First-principles data

Task: estimate the PBEsol0 result for Al_Zn (site 2 of 2) in MgCd3Zn2S6 (P3m1) (1 in 6).
Answer: calculated max. energy gap near EF 1.950 eV and calculated E_LUMO − E_HOMO 0.000 eV

Task: estimate the HSEsol result for ordered AlSe0.75S0.25 (P3m1).
Answer: calculated max. energy gap near EF 1.793 eV and calculated E_LUMO − E_HOMO 1.793 eV

Q: What does r²SCAN give for GeSi2 (Cm)?
A: The calculated max. energy gap near EF is 0.736 eV and the calculated E_LUMO − E_HOMO is 0.736 eV.

Q: What does HSE06@PBE give for neutral Sn_Hf in HfSnO4 (Cmmm) (24-atom cell)?
A: The calculated max. energy gap near EF is 4.002 eV and the calculated E_LUMO − E_HOMO is 4.002 eV.

In the lab, Zn3InGaO6 (amorphous) shows an optical gap of 2.95 eV (298 K, nominal target composition, film Zn content differs, Tauc plot).
Q: What does HSE06 give for Zn3InGaO6 (R3m)?
A: The calculated max. energy gap near EF is 2.790 eV and the calculated E_LUMO − E_HOMO is 2.790 eV.

Q: What does GLLB-SC give for neutral Zn_Mg (site 1 of 3) in Mg5ZnO6 (C2/m) (24-atom cell)?
A: The calculated max. energy gap near EF is 5.760 eV and the calculated E_LUMO − E_HOMO is 5.760 eV.

Q: What does r²SCAN+D3(BJ) give for Te_I in CsRbSnI6 (F-43m) (16.7% Te)?
A: The calculated max. energy gap near EF is 1.917 eV and the calculated E_LUMO − E_HOMO is 0.000 eV.

When undoped LiBr (rock salt, Fm-3m) is measured, the band gap is 7.6 eV (mostly low-temperature values).
Q: What does HSEsol give for Cu_Li in wurtzite LiBr (P63mc) (1 in 18)?
A: The calculated max. energy gap near EF is 4.588 eV and the calculated E_LUMO − E_HOMO is 4.588 eV.

Experimentally, MgZn2O3 (alloy, P63mc) has a band gap of 3.99 eV (film, optical transmission).
Q: What does mBJ give for MgZn2O3 (Imm2)?
A: The calculated max. energy gap near EF is 3.180 eV and the calculated E_LUMO − E_HOMO is 3.180 eV.

Q: What does HSEsol give for W2Mo2SSe7 (P3m1)?
A: The calculated max. energy gap near EF is 1.057 eV and the calculated E_LUMO − E_HOMO is 1.057 eV.

Task: estimate the r²SCAN result for Cd_Li in LiSrTiH6 (F-43m) (1 in 4) (remark: doubtful: the run may have ended in a false, metastable or unconverged electronic or spin state).
Answer: calculated max. energy gap near EF 1.295 eV

Q: What does PBEsol give for Nb_Ti (site 1 of 3) in ordered Hf0.25Ti0.75O2 (Cm) (1 in 9)?
A: The calculated max. energy gap near EF is 2.420 eV and the calculated E_LUMO − E_HOMO is 0.000 eV.

Task: estimate the PBEsol result for Si_Al in ordered Sc0.75Al0.25N (I4/mmm) (1 in 4).
Answer: calculated max. energy gap near EF 0.494 eV and calculated E_LUMO − E_HOMO 0.000 eV

Q: What does HSEsol give for Cd4Hg2SSe5 (P3m1)?
A: The calculated max. energy gap near EF is 0.671 eV and the calculated E_LUMO − E_HOMO is 0.671 eV.

As measured, Pb0.5Sr0.5TiO3 (alloy) has an optical gap of 3.55 eV (film).
Q: What does SCAN give for neutral V_Ti in SrPbTi2O6 (Pmm2) (30-atom cell)?
A: The calculated max. energy gap near EF is 1.492 eV and the calculated E_LUMO − E_HOMO is 0.000 eV.

In the lab, undoped YVO4 (zircon, I41/amd) shows a band gap of 3.8 eV (single crystal, optical absorption and reflectance).
Q: What does r²SCAN give for Ti_V in YVO4 (I41/amd) (1 in 6)?
A: The calculated max. energy gap near EF is 3.199 eV and the calculated E_LUMO − E_HOMO is 0.126 eV.

Q: What does HSE06 give for neutral V_Pb in Pb2FeTaO6 (Fm-3m) (40-atom cell) (remark: not the ground state; doubtful: the moment doesn't fit the electron count, so bands are partly filled on this k-mesh)?
A: The calculated max. energy gap near EF is 2.160 eV, the calculated E_LUMO − E_HOMO is 0.000 eV, the net spin magnetization integrated over the cell is 18.5 μB and the largest local magnetic moment (spin contribution) is 4.099 μB.

Q: What does RPBE give for rhombohedral Ca3SiO5 (R3m)?
A: The calculated max. energy gap near EF is 3.739 eV and the calculated E_LUMO − E_HOMO is 3.739 eV.

Task: estimate the PBEsol result for neutral V_O (site 4 of 4) in Al2AsPO8 (I-4) (24-atom cell).
Answer: calculated max. energy gap near EF 4.603 eV and calculated E_LUMO − E_HOMO 4.603 eV

When undoped LiBO2 (P21/c) is measured, the optical gap is 7.56 eV (vacuum-UV transmission cutoff).
Q: What does HSE06@PBE give for neutral V_O (4-fold site) in α-LiBO2 (32-atom cell)?
A: The calculated max. energy gap near EF is 4.283 eV and the calculated E_LUMO − E_HOMO is 4.283 eV.

Measurements on undoped Na2Nb4O11 (C2/c) find a band gap of 3.6 eV (powder).
Task: estimate the optB88-vdW result for Cu_Na in Na2Nb4O11 (C2/m) (1 in 4).
Answer: calculated max. energy gap near EF 1.282 eV and calculated E_LUMO − E_HOMO 1.282 eV

In experiments on Cd0.25Zn0.75O (alloy, P63mc), the band gap is 2.46 eV (film, near-band-edge luminescence).
Q: What does LDA+U give for Cu_Cd in ordered Cd0.25Zn0.75O (Pm) (1 in 4)?
A: The calculated max. energy gap near EF is 0.520 eV and the calculated E_LUMO − E_HOMO is 0.520 eV.

Q: What does PBE give for Ga_Sn (site 1 of 2) in MgCdSn2O6 (R3) (1 in 8)?
A: The calculated max. energy gap near EF is 1.722 eV and the calculated E_LUMO − E_HOMO is 0.000 eV.

Q: What does PBE0@PBE give for neutral V_Ge in Zr3Ge3N8 (R3) (28-atom cell) (remark: doubtful)?
A: The calculated max. energy gap near EF is 1.281 eV.

Q: What does vdW-DF2 give for neutral V_Nb in sulvanite Cu3NbS4 (32-atom cell)?
A: The calculated max. energy gap near EF is 1.185 eV and the calculated E_LUMO − E_HOMO is 0.000 eV.

Experiment gives SnO2 (Pbcn) a band gap of 3.74 eV (film, optical transmission).
Task: estimate the WC result for scrutinyite-type SnO2.
Answer: calculated max. energy gap near EF 1.304 eV and calculated E_LUMO − E_HOMO 1.304 eV

Q: What does HSE06@PBE give for Se_S in tetragonal ZrOS (1 in 8)?
A: The calculated max. energy gap near EF is 1.849 eV and the calculated E_LUMO − E_HOMO is 1.849 eV.

Task: estimate the PBEsol result for Cl substituting for O (next to 1 Cd and 3 Ga) in Cd2InGa3O8 (R-3m) (1 in 16).
Answer: calculated max. energy gap near EF 1.194 eV and calculated E_LUMO − E_HOMO 0.000 eV

In experiments on unstrained GaP (zincblende, F-43m), the band gap is 2.25 eV (indirect).
Task: estimate the HSE06 result for GaP (C2/m) (under -1% of biaxial strain in the (11-20) plane).
Answer: calculated max. energy gap near EF 1.389 eV and calculated E_LUMO − E_HOMO 1.389 eV

Task: estimate the HSE06@PBE result for a neutral Se-on-Te antisite in a sheet of Al2TeSe (36-atom cell).
Answer: calculated max. energy gap near EF 2.551 eV and calculated E_LUMO − E_HOMO 2.551 eV

As measured, undoped HfO2 (phase not stated) has a band gap of 5.8 eV (approximate value).
Q: What does HSE06@PBE give for P_O (3-fold site) in polar orthorhombic HfO2 (Pca21) (1 in 16)?
A: The calculated max. energy gap near EF is 2.046 eV, the calculated E_LUMO − E_HOMO is 1.697 eV, the net spin magnetization integrated over the cell is 1 μB and the largest local magnetic moment (spin contribution) is 0.268 μB.

Task: estimate the HSE06 result for TaNb2BiO10 (Amm2).
Answer: calculated max. energy gap near EF 2.642 eV and calculated E_LUMO − E_HOMO 2.642 eV